vdW-DF2 gives Al₅Er₃O₁₂ garnet a volume of 11.3 Å³/atom. In the lab, it shows a volume of 10.75 Å³/atom (295 K, diffraction).

GGA-PBEsol gives GdPd (Cmcm) a volume of 22.0 Å³/atom. Experiment gives it a volume of 22.41 Å³/atom (diffraction).

BLYP gives ZnGdCsTe₃ (Cmcm) a volume of 41.6 Å³/atom. Experimentally, it has a volume of 35.98 Å³/atom (153 K, diffraction).

r2SCAN0 predicts that CdI2-type TiCl₂ has a volume of 24.3 Å³/atom.

revTPSS gives ScTbO₃ (Pnma) a volume of 12.3 Å³/atom. Experimentally, it has a volume of 12.39 Å³/atom (diffraction).

PBE0 gives cubic MnKCs₂F₆ a volume of 18.9 Å³/atom.

GGA-PBEsol gives MnB4 (P21/c) a volume of 7.1 Å³/atom. As measured, MnB4 (C2/m) has a volume of 7.33 Å³/atom (diffraction).

GGA-PBE gives WTe2 (Pmn21) a volume of 29.5 Å³/atom.

vdW-DF3-opt2 gives lacunar spinel V₄GaS₈ (F-43m) a volume of 16.9 Å³/atom. Measurements on it find a volume of 17.34 Å³/atom (diffraction).

vdW-DF-cx predicts that Au₃Ba₄Ge₂₀ (Pm-3n) has a volume of 23.4 Å³/atom. As measured, Au3Ba4Ge20 (Pm-3n) has a volume of 23.32 Å³/atom (diffraction).

r²SCAN gives Ba2SmInSe5 (Cmc21) a volume of 30.9 Å³/atom. When it is measured, the volume is 29.67 Å³/atom (153 K, diffraction).

vdW-DF-cx gives zinc-blende CdS (F-43m) a volume of 24.9 Å³/atom. When it is measured, the volume is 24.81 Å³/atom (diffraction).

SCAN predicts that Ba₃GeS₅ (Pnma) has a volume of 27.9 Å³/atom. In experiments on it, the volume is 27.49 Å³/atom (296 K, diffraction).

r2SCAN+rVV10 gives Bi₄GeTe₇ (P-3m1) a volume of 33.5 Å³/atom.

r2SCAN+D4 predicts that Cu3SbSe3 (Pnma) has a volume of 20.4 Å³/atom. Measurements on Cu3SbSe3 (Pnma) find a volume of 20.70 Å³/atom (diffraction).

PBE+D3 predicts that monoclinic Mo₃Al₂O₁₂ (remark: D3 may have made this false) has a volume of 14.9 Å³/atom.